Calculated properties

PBE+D3 run on Sb₂Te in P4/nmm finished: density of states within about 0.2 eV of the Fermi level = 0.486 states/eV per atom
DFT (PBE) run on Ti₆BSi₂ in P6̄2m finished: density of states within about 0.2 eV of the Fermi level = 0.663 states/eV per atom
SCAN run on Pt₆GeSi₂ in P6̄ finished: density of states within about 0.2 eV of the Fermi level = 0.196 states/eV per atom
DFT (r2SCAN) run on Heusler FeCo2In in Fm-3m, at 6 GPa (remark: doubtful) finished: density of states within about 0.2 eV of the Fermi level = 0.449 states/eV per atom, spin polarisation near the Fermi level = -25.75 %
DFT (PBE) run on delta-HfN finished: density of states within about 0.2 eV of the Fermi level = 0.312 states/eV per atom, mean Fermi velocity = 10.66 10⁵ m/s, shear modulus (Hill average) = 154.6 GPa, Young's modulus (Hill average) = 389.4 GPa, elastic constant C11 = 585.1 GPa, elastic constant C12 = 112.9 GPa; vs experiment: shear modulus = 202 GPa (cubic), Young's modulus = 420 GPa (ceramic, 298 K, 5% porosity), C11 = 679 GPa (295 K, neutron scattering), C12 = 119 GPa (295 K, neutron scattering)
revPBE run on Ti4O5 in I4/m, at 6 GPa finished: density of states within about 0.2 eV of the Fermi level = 0.430 states/eV per atom
DFT (LDA) run on ordered Cd₀.₅Zn₀.₅Te in R3̄m finished: density of states within about 0.2 eV of the Fermi level = 0.469 states/eV per atom, mean Fermi velocity = 6.049 10⁵ m/s
DFT (PBE) run on VCrH in Cm, +3% biaxial strain in the (001) plane finished: density of states within about 0.2 eV of the Fermi level = 0.627 states/eV per atom, mean Fermi velocity = 2.927 10⁵ m/s, energy relative to the unstrained cell = 14.36 meV/atom, mean in-plane stress, positive in tension = 8.463 GPa